At the rMS-RPBEl level, AgTlSe2 (R-3m) shows a density of states within about 0.2 eV of the Fermi energy of 0.668 states/eV per atom and an average Fermi velocity of 5.270 10⁵ m/s.
At the DFT (LDA) level, YMo5 (P4/mmm) (on the lattice of ScMo5) shows a density of states within about 0.2 eV of the Fermi energy of 0.758 states/eV per atom.
According to DFT (LDA), VW2 (C2/m) has a density of states within about 0.2 eV of the Fermi energy of 0.517 states/eV per atom.
At the DFT (PBEsol) level, ScRuCo2C (P4/mmm) shows a density of states within about 0.2 eV of the Fermi energy of 0.425 states/eV per atom, a spin polarisation of the electronic states near the Fermi level of -34.29 %, a G_VRH of 126.3 GPa, a VRH-averaged elastic modulus E of 322.1 GPa, a C11 of 420.6 GPa and a C12 of 144.7 GPa.
At the SCAN level, aluminium (Al) (Fm-3m) (+1.12% shear strain between [001] and [110]) shows a density of states within about 0.2 eV of the Fermi energy of 0.371 states/eV per atom, an average Fermi velocity of 15.22 10⁵ m/s, an isotropically averaged Drude plasma energy of 12.47 eV, a direction-averaged ρλ of 5.171 10⁻¹⁶ Ω m², a strain-induced change in total energy of 0.184 meV/atom and a tangential stress of 0.280 GPa. When unstrained Al (Fm-3m) is measured, the plasma energy is 12.5 eV (Drude fit to optical data) and the product of resistivity and mean free path is 7.6 10⁻¹⁶ Ω m² (single crystal, by Fuchs' model, residual resistivity against thickness).
At the r²SCAN+rVV10 level, Zr2AgSi (P4/mmm) shows a density of states within about 0.2 eV of the Fermi energy of 0.716 states/eV per atom and an average Fermi velocity of 3.950 10⁵ m/s.
According to rSCAN, Ti2V2N3 (C2/m) has a density of states within about 0.2 eV of the Fermi energy of 0.544 states/eV per atom.
At the DFT (LDA) level, AuPd (Pmmn) (remark: doubtful: the average over energy may be far from the value at the Fermi level itself, and can even change the other way) shows a density of states within about 0.2 eV of the Fermi energy of 0.955 states/eV per atom and an average Fermi velocity of 3.268 10⁵ m/s.
At the HISS level, ZrTaSi2 (P2_1/m) shows a density of states within about 0.2 eV of the Fermi energy of 0.341 states/eV per atom.
At the hybrid DFT (HSE06) level, LaNi2Mg (R-3m) (on the lattice of LaNi2In) shows a density of states within about 0.2 eV of the Fermi energy of 0.472 states/eV per atom and an average Fermi velocity of 4.895 10⁵ m/s.
According to DFT (PBEsol), Ca2NiPtGa (Imm2) (at 4.5 GPa) has a density of states within about 0.2 eV of the Fermi energy of 0.507 states/eV per atom.
According to mBEEF, LiIrBi2O6 (R3) (-3.6% biaxial strain in the (11-20) plane) has a density of states within about 0.2 eV of the Fermi energy of 0.441 states/eV per atom.